compound & symmetry & system & method & remark & result & measured \\
\hline
orthorhombic Ag$_2$PdS$_2$ & Cmc2$_1$, orthorhombic & - & HSE06 & doubtful: it relaxed to a cell whose proportions differ from the given one's by over 8% & average electron effective mass 0.29 m₀ & - \\
hexagonal Ti$_6$HfAl & P$\bar{6}$m2, hexagonal & +1% biaxial (0001) strain at constant perpendicular cell length & HSE06 & - & computed band gap E$_g$ 0.00 eV & - \\
InAu2Sb & R-3m & - & PET-OMAD-S (machine-learned potential) & - & cell volume per atom 22.1 Å^3/atom & - \\
Ni3Al & Fm-3m & - & LDA & - & lowest zone-center optical phonon frequency (negative if imaginary) 195.3 1/cm & - \\
tetragonal SrAg$_2$Ga$_2$ & I4/mmm, tetragonal & - & PET-MAD-S 1.6 (machine-learned potential) & doubtful: it relaxed to a cell whose proportions differ from the given one's by over 8% & VRH shear modulus G 24.11 GPa; Young's modulus (Voigt–Reuss–Hill average) 63.95 GPa; single-crystal elastic constant C11 97.46 GPa; single-crystal elastic constant C12 30.29 GPa; single-crystal elastic constant C13 53.50 GPa; single-crystal elastic constant C33 83.91 GPa & - \\
cubic aluminum antimonide & F$\bar{4}$3m, cubic & sheared by +1.5% between the [110] and [001] axes & HSE06 & without LO-TO splitting & highest phonon wavenumber at q = 0 (without LO–TO splitting) 321 1/cm & unstrained AlSb (F-43m): highest zone-centre phonon 319 cm⁻¹ (infrared reststrahlen reflectivity) \\
hexagonal InCu & P6$_3$/mmc, hexagonal & under an applied pressure of 20 GPa & LDA & - & density of states within about 0.2 eV of the Fermi energy 0.399 states/eV per atom; average Fermi velocity 10.82 10⁵ m/s & - \\
tetragonal V$_2$Mn$_3$Al & P4/mmm, tetragonal & - & PBEsol+DMFT & - & largest screened d-shell local moment in the paramagnetic phase 1.149 μB; largest instantaneous d-shell magnetic moment 2.313 μB; quasiparticle mass enhancement 2.146 & - \\
rhombohedral barium hexafluoroplumbate & R$\bar{3}$, rhombohedral & - & PBEsol & - & static ε$_r$ 11.5 & - \\
tetragonal WCo$_2$Ni & I4/mmm, tetragonal & - & SCAN & doubtful: it includes the strain energy of another functional's geometry & formation energy from the elements 0.08 eV/atom & - \\
tetragonal LiCuSc$_2$Te$_4$ & I$\bar{4}$2m, tetragonal & - & optB88-vdW & - & lowest zone-center optical phonon frequency (negative if imaginary) 25.43 1/cm & - \\
tetragonal Rb$_4$SSe & P4/mmm, tetragonal & - & r2SCAN & - & cell volume per atom 41.3 Å^3/atom & - \\
NiCu2Sn2 & P-6m2 & - & PBEsol & - & formation energy from the elements -0.13 eV/atom & - \\
hexagonal vanadium monoselenide & P6$_3$/mmc, hexagonal & uniaxial [0001] strain of +2% & BLYP & not the ground state & magnetization M 1.48 μ_B/atom & - \\
orthorhombic InGa$_3$As$_2$Bi$_2$ & Amm2, orthorhombic & - & PET-MAD-S 1.6 (machine-learned potential) & metallic, and in good metals electrons carry most of the heat; the lattice part leaves out scattering by electrons, so may be too high & lowest zone-center optical phonon frequency (negative if imaginary) 36.93 1/cm; direction-averaged lattice contribution to the thermal conductivity at room temperature 7.414 W/(m K); average lattice thermal conductivity of the isotopically pure crystal at room temperature 7.447 W/(m K) & - \\
hexagonal InGaO3 & P63/mmc & +1.5% shear strain between [0001] and [11-20] & r2SCAN+D4 & - & computed band gap E$_g$ 2.27 eV & unstrained InGaO3 (β-Ga2O3 type, C2/m): band gap 3.3 eV (approximate) \\